{"compound": "NaZnAl", "space_group": "Pnma", "method": "DFT-r2SCAN", "shear modulus [GPa]": 29, "Young's modulus [GPa]": 71}
{"compound": "AsInSe", "space_group": "#55", "system": "temperature: 300, mass of: As, mass: 300.0", "method": "Boltzmann equation in r2SCAN+rVV10, with As's mass set to 300", "remark": "relaxed again to a volume 9% smaller than its try's", "share of the lattice thermal conductivity that is tunnelling between modes at 300 K by the Boltzmann equation in r2SCAN, with one element's mass changed [%]": 1.77, "share of the heat-carrying phonons' scattering that is by four-phonon collisions at 300 K by the Boltzmann equation in r2SCAN, with one element's mass changed [%]": 8.8, "free path beyond which half of the heat is carried at 300 K by the Boltzmann equation in r2SCAN, with one element's mass changed [nm]": 35.8, "lattice thermal conductivity along a at 300 K by the Boltzmann equation in r2SCAN, with one element's mass changed [W/(m K)]": 0.61, "lattice thermal conductivity along b at 300 K by the Boltzmann equation in r2SCAN, with one element's mass changed [W/(m K)]": 1.01, "lattice thermal conductivity along c at 300 K by the Boltzmann equation in r2SCAN, with one element's mass changed [W/(m K)]": 7.18}
{"compound": "LBO (B3LiO5)", "space_group": "#33", "measured": "volume 9.09 Å³/atom (98 K, diffraction)", "method": "r2SCANh", "volume [Å³ per atom]": 8.8}
{"compound": "MgP2", "space_group": "I4122", "method": "phonons at Γ and the response to a field (r2SCAN)", "static permittivity, as AMSET was given it": 10.8, "polar phonon's effective energy [meV]": 31}
{"compound": "ordered Mg0.75Hg0.25S", "space_group": "#215", "method": "r2SCAN+rVV10", "bulk modulus [GPa]": 61}
{"compound": "AsGaO4", "space_group": "#20", "method": "DFT-HSE06", "theoretical band gap [eV]": 5.50}
{"compound": "CdTe3Zn2", "space_group": "#9", "method": "r2SCAN+rVV10", "lattice thermal conductivity in its best direction at 300 K by the Boltzmann equation in r2SCAN [W/(m K)]": 6.10}
{"compound": "GaNdSb2", "space_group": "#122", "method": "Boltzmann equation in r2SCAN+rVV10", "share of the lattice thermal conductivity that is tunnelling between modes at 300 K by the Boltzmann equation in r2SCAN [%]": 6.47, "mean width of the phonons, as a share of their frequency, at 300 K by the Boltzmann equation in r2SCAN [%]": 1.34}
{"compound": "Cu3O8V2", "space_group": "#2", "measured": "volume 11.98 Å³/atom (diffraction)", "method": "r2SCAN+U", "volume [Å³ per atom]": 10.6}
{"compound": "CuCd(AsO4)(OH)", "space_group": "Pnma", "method": "r2SCAN+U", "bulk modulus [GPa]": 103}
{"compound": "MgNiO2", "space_group": "#123", "method": "r2SCAN+U", "shear modulus [GPa]": 124, "Young's modulus [GPa]": 305}
{"compound": "YIr2Ga2", "space_group": "P4/nmm", "system": "(100) surface", "method": "DFT-r2SCAN", "work function [eV]": 4.23}